First-principles data

When beta-GaAlO3 ((010) plane strained biaxially by +1.2%) is calculated with PBE, the lattice constant a is 12.42 Å, the lattice constant b is 3.005 Å, the lattice constant c is 5.830 Å, the density is 4.541 g/cm³, the mean distance to the nearest neighbour is 1.828 Å and the shortest distance from Al to its first shell of neighbours is 1.780 Å.
We ran PBEsol on In3GaN4 [R3m] and found that its lattice constant a is 3.439 Å, its lattice constant c is 33.87 Å, its density is 6.751 g/cm³ and its mean distance to the nearest neighbour is 2.073 Å.
We ran PBE+U on Ba4Co2O7 [Cmce] and found that its lattice constant a is 12.79 Å, its lattice constant b is 5.848 Å and its lattice constant c is 11.63 Å.
We ran PBEsol on YScIn2N4 [P2/m] (+0.5% uniaxial strain along [100]) and found that its lattice constant a is 5.618 Å, its lattice constant b is 3.323 Å, its lattice constant c is 5.762 Å, its density is 6.905 g/cm³, its mean distance to the nearest neighbour is 2.303 Å and its shortest distance from Y to its first shell of neighbours is 2.337 Å.
We ran PBEsol on a 2D sheet of In3GaTe2Se2 (-1% in-plane uniaxial strain perpendicular to the shortest lattice vector) and found that its lattice constant a is 4.082 Å, its lattice constant b is 6.961 Å, its mean distance to the nearest neighbour is 2.628 Å, its height between the outermost atoms is 5.672 Å, its shortest distance from Te to its first shell of neighbours is 2.660 Å and its longest distance from Te to its first shell of neighbours is 2.815 Å.
When Mn2AuZn [P4/mmm] (-1.5% strain applied along the [001] axis) is calculated with PBE, the lattice constant a is 3.252 Å, the lattice constant c is 5.725 Å, the density is 10.21 g/cm³, the mean distance to the nearest neighbour is 2.692 Å, the shortest distance from Mn to its first shell of neighbours is 2.675 Å and the longest distance from Mn to its first shell of neighbours is 3.252 Å.
We ran PBE on Y2Co2Hg [P4/mbm] and found that its lattice constant a is 7.126 Å and its lattice constant c is 3.911 Å.
When Pt3Ge2 [Cmcm] (+1.2% strain applied along the [010] axis) is calculated with PBEsol, the lattice constant a is 3.438 Å, the lattice constant b is 12.32 Å, the lattice constant c is 7.567 Å, the density is 15.14 g/cm³, the mean distance to the nearest neighbour is 2.558 Å and the shortest distance from Pt to its first shell of neighbours is 2.544 Å.
When AlCu [P-1] is calculated with r2SCAN, the lattice constant a is 4.061 Å, the lattice constant b is 6.317 Å, the lattice constant c is 6.333 Å, the density is 5.497 g/cm³, the mean distance to the nearest neighbour is 2.448 Å and the shortest distance from Al to its first shell of neighbours is 2.384 Å. Experiment gives AlCu (η, C2/m) a density of 5.31 g/cm³.
We ran PBE on Cs4BiTaCl12 [R-3m] ((0001) plane strained biaxially by -1%) and found that its lattice constant a is 7.694 Å, its lattice constant c is 38.94 Å, its density is 3.361 g/cm³, its mean distance to the nearest neighbour is 2.770 Å, its shortest distance from Ta to its first shell of neighbours is 2.375 Å and its longest distance from Ta to its first shell of neighbours is 2.375 Å.
We ran PBEsol on PdNiSi2 [Pmc21] and found that its lattice constant a is 3.376 Å, its lattice constant b is 5.839 Å, its lattice constant c is 5.346 Å, its density is 6.974 g/cm³, its mean distance to the nearest neighbour is 2.326 Å and its shortest distance from Pd to its first shell of neighbours is 2.393 Å.
We ran PBEsol on germanium nitride [I-43d] and found that its lattice constant a is 6.808 Å, its density is 5.767 g/cm³, its mean distance to the nearest neighbour is 1.848 Å, its shortest distance from N to its first shell of neighbours is 1.848 Å and its longest distance from N to its first shell of neighbours is 1.848 Å. In experiments on Ge3N4 (hexagonal), the density is 5.25 g/cm³ (powder, 298 K).
When Mn2Te3 [R-3c] ((0001) plane strained biaxially by -1.6%) is calculated with PBEsol, the lattice constant a is 6.552 Å, the density is 7.592 g/cm³, the longest distance from Te to its first shell of neighbours is 2.620 Å and the strain normal to the (0001) plane is 1.060 %.
When copper gallium oxide [Cmc21] (at p = 10 GPa) is calculated with PBEsol, the lattice constant a is 3.071 Å, the lattice constant b is 5.858 Å, the lattice constant c is 9.446 Å, the density is 6.460 g/cm³, the mean distance to the nearest neighbour is 1.850 Å and the shortest distance from O to its first shell of neighbours is 1.814 Å. Experimentally, CuGaO2 (R-3m) at ambient pressure has a density of 6.034 g/cm³ (X-ray).
We ran PBE on tantalum pentoxide [Pmm2] ((001) plane strained biaxially by -2%) and found that its lattice constant a is 3.789 Å, its lattice constant b is 7.268 Å, its lattice constant c is 6.319 Å, its density is 8.434 g/cm³, its mean distance to the nearest neighbour is 1.929 Å and its shortest distance from Ta to its first shell of neighbours is 1.910 Å. When unstrained Ta2O5 (phase not stated) is measured, the density is 8.02 g/cm³.
We ran r2SCAN on monoclinic Cu6Sn5 ((001) plane strained biaxially by +1.5%) and found that its lattice constant a is 11.16 Å, its lattice constant b is 7.390 Å, its lattice constant c is 9.706 Å, its density is 8.183 g/cm³, its mean distance to the nearest neighbour is 2.607 Å and its shortest distance from Cu to its first shell of neighbours is 2.547 Å. When Cu6Sn5 (C2/c) is measured, a = 11.022, b = 7.282, c = 9.827 Å (on the paper's own axes). When unstrained Cu6Sn5 (phase not stated) is measured, the density is 8.27 g/cm³.
When ThPt2Si2 [I4/mmm] is calculated with r2SCAN, the lattice constant a is 4.258 Å, the lattice constant c is 9.906 Å, the density is 12.55 g/cm³, the mean distance to the nearest neighbour is 2.595 Å, the shortest distance from Th to its first shell of neighbours is 3.237 Å and the longest distance from Th to its first shell of neighbours is 3.266 Å.
When Cd2MnO4 [Fmmm] (at 2.5 GPa) is calculated with PBEsol, the lattice constant a is 5.131 Å, the lattice constant b is 5.132 Å, the lattice constant c is 11.78 Å, the density is 7.365 g/cm³, the mean distance to the nearest neighbour is 1.953 Å and the shortest distance from O to its first shell of neighbours is 1.814 Å.
We ran rev-vdW-DF2 on Sn4SSe3 [Pm] and found that its lattice constant a is 4.421 Å, its lattice constant b is 4.161 Å, its lattice constant c is 11.61 Å, its density is 5.785 g/cm³, its mean distance to the nearest neighbour is 2.737 Å and its β of the conventional cell is 90.00 °.
When WIrO4 [Pmmm] is calculated with PBE, the lattice constant a is 3.024 Å, the lattice constant b is 6.690 Å, the lattice constant c is 6.725 Å, the density is 10.74 g/cm³, the mean distance to the nearest neighbour is 1.986 Å and the shortest distance from W to its first shell of neighbours is 1.949 Å.
When CaNi3Cr4O12 [Im-3] is calculated with PBE+U, the lattice constant a is 7.381 Å.
When calcium metatantalate [Fm-3m] is calculated with PBE, the lattice constant a is 7.935 Å, the density is 6.620 g/cm³ and the mean distance to the nearest neighbour is 2.075 Å.
When ordered Ga1.5Al0.5O3 [Cm] ((100) plane strained biaxially by +1%) is calculated with PBE, the lattice constant a is 12.19 Å, the lattice constant b is 3.070 Å, the lattice constant c is 5.897 Å, the density is 5.159 g/cm³, the mean distance to the nearest neighbour is 1.881 Å and the shortest distance from O to its first shell of neighbours is 1.861 Å.
When HfTi3Si3Ge [Pm] (+1% strain applied along the [001] axis) is calculated with PBE, the lattice constant a is 5.097 Å, the lattice constant b is 3.694 Å, the lattice constant c is 6.758 Å, the density is 6.250 g/cm³, the mean distance to the nearest neighbour is 2.536 Å and the shortest distance from Si to its first shell of neighbours is 2.416 Å.
We ran PBEsol on La2InAl2Sb [Imm2] ((001) plane strained biaxially by -1%) and found that its lattice constant a is 4.416 Å, its lattice constant b is 4.451 Å, its lattice constant c is 15.77 Å, its density is 6.091 g/cm³, its mean distance to the nearest neighbour is 2.838 Å and its shortest distance from Al to its first shell of neighbours is 2.551 Å.
We ran PBE on Na4MgTe2Cl2 [I4/mmm] (-2.25% strain applied along the [110] axis) and found that its lattice constant a is 5.836 Å, its lattice constant c is 13.84 Å, its density is 3.117 g/cm³, its mean distance to the nearest neighbour is 2.786 Å, its shortest distance from Cl to its first shell of neighbours is 2.602 Å and its mean transverse strain is 0.721 %.
When Ni9Zn3B2C3 [P-62m] is calculated with PBE, the lattice constant a is 8.246 Å and the lattice constant c is 2.774 Å.
When PtPdSe4 [P21/c] (-1% strain applied along the [001] axis) is calculated with rev-vdW-DF2, the lattice constant a is 7.860 Å, the lattice constant b is 5.787 Å, the lattice constant c is 5.861 Å, the density is 7.692 g/cm³, the mean distance to the nearest neighbour is 2.440 Å and the shortest distance from Pt to its first shell of neighbours is 2.449 Å.
We ran PBEsol on La3FeAl2O9 [Cmmm] ((001) plane strained biaxially by +1.5%) and found that its lattice constant a is 5.441 Å, its lattice constant b is 16.33 Å, its lattice constant c is 3.764 Å, its density is 6.658 g/cm³, its mean distance to the nearest neighbour is 2.043 Å and its shortest distance from Fe to its first shell of neighbours is 1.882 Å.
We ran PBE+D3(BJ) on TaPtSe4 [P2/m] and found that its lattice constant a is 5.743 Å, its lattice constant b is 3.627 Å, its lattice constant c is 6.260 Å, its density is 8.812 g/cm³, its mean distance to the nearest neighbour is 2.556 Å and its β of the conventional cell is 90.44 °.
When Cd2Zn2Se3Te [Pm] is calculated with PBEsol, the lattice constant a is 6.919 Å, the lattice constant b is 4.206 Å, the lattice constant c is 7.272 Å, the density is 5.650 g/cm³, the mean distance to the nearest neighbour is 2.509 Å and the β of the conventional cell is 90.01 °.
When NiCu3 [Cmmm] ((100) plane strained biaxially by -1.2%) is calculated with PBEsol, the lattice constant a is 5.075 Å, the lattice constant b is 6.927 Å, the lattice constant c is 2.482 Å, the density is 9.489 g/cm³, the mean distance to the nearest neighbour is 2.480 Å and the shortest distance from Cu to its first shell of neighbours is 2.480 Å.